Computed values

When orthorhombic Ir2O3 (Pbcn, #60) is calculated with r2SCAN meta-GGA, the calculated band gap is 1.31 eV.
We ran HSE06 hybrid DFT on tetragonal ordered Cs0.5Li0.5MnAs (P4mm, #99) and found that its calculated band gap is 1.38 eV.
When defect chalcopyrite HgGa2Te4 is calculated with HSEsol, the calculated band gap is 1.50 eV.
We ran HSE06 hybrid DFT on trigonal BaSrSF2 (P3m1, #156) and found that its calculated band gap is 4.63 eV.
When rhombohedral PtRh2O4 (R-3m, #166) is calculated with r2SCAN+rVV10, the calculated band gap is 0.00 eV.
When CsAgHgSe2 (Cmme) is calculated with r2SCAN meta-GGA, the calculated band gap is 0.91 eV.
We ran r2SCAN meta-GGA on trigonal RbNaBeF4 (P3m1, #156) and found that its calculated band gap is 7.34 eV.
We ran DFT (PBE) on triclinic Gd2Hf3O9 (P1, #1) and found that its calculated band gap is 3.35 eV.
When monoclinic Li4Ag2In (C2/m, #12) is calculated with r2SCAN+rVV10, the calculated band gap is 0.00 eV.
Experimentally, BaSnO3 (Pm-3m) has a band gap of 3.0 eV (perovskite, approximate). We ran r2SCAN meta-GGA on cubic BaSnO3 (Pm-3m, #221) and found that its calculated band gap is 1.57 eV.
When tetragonal BaFeH8 (P4/nmm, #129) is calculated with r2SCAN meta-GGA, the calculated band gap is 2.24 eV.
We ran r2SCAN meta-GGA on tetragonal K2BeSiO4 (I-4, #82) and found that its calculated band gap is 5.68 eV.
We ran GW (G0W0@r2SCAN) on Hg4CdO5 (C2) (start: r²SCAN) and found that its calculated band gap is 2.25 eV.
We ran HSE06 hybrid DFT on rhombohedral SrTh2O2N2 (R-3m, #166) and found that its calculated band gap is 2.83 eV.
We ran r2SCAN+U on trigonal MnSiTeO6 (P312, #149) and found that its calculated band gap is 2.76 eV.
We ran r2SCAN meta-GGA on inverse Heusler Fe2CoAl and found that its calculated band gap is 0.00 eV.
We ran an optimally tuned hybrid with spin-orbit coupling on Cs2AgTaS4 (C2) and found that its calculated band gap is 4.22 eV.
When rhombohedral BeGe(BO3)2 (R-3, #148) is calculated with HSE06 hybrid DFT, the calculated band gap is 6.23 eV.
We ran DFT (PBE) on tetragonal TaMnCo2As2 (P-4m2, #115) and found that its calculated band gap is 0.00 eV.
Measurements on BiMnVO5 (P-1) find a band gap of 1.8 eV (powder, diffuse reflectance). When triclinic BiMnVO5 (P-1, #2) is calculated with r2SCAN+rVV10, the calculated band gap is 1.32 eV.
We ran HSE06 hybrid DFT on CeNBr3 (F222) and found that its calculated band gap is 4.61 eV.
We ran HSE06 hybrid DFT on K2Sc2GeS5 (R3m) and found that its calculated band gap is 1.93 eV.
When ScNbN2 (P63/mmc) (start: HSE06) is calculated with GW (G0W0@HSE06), the calculated band gap is 0.56 eV.
When NaAuI2 (P-42m) is calculated with HSE06 hybrid DFT, the calculated band gap is 2.08 eV.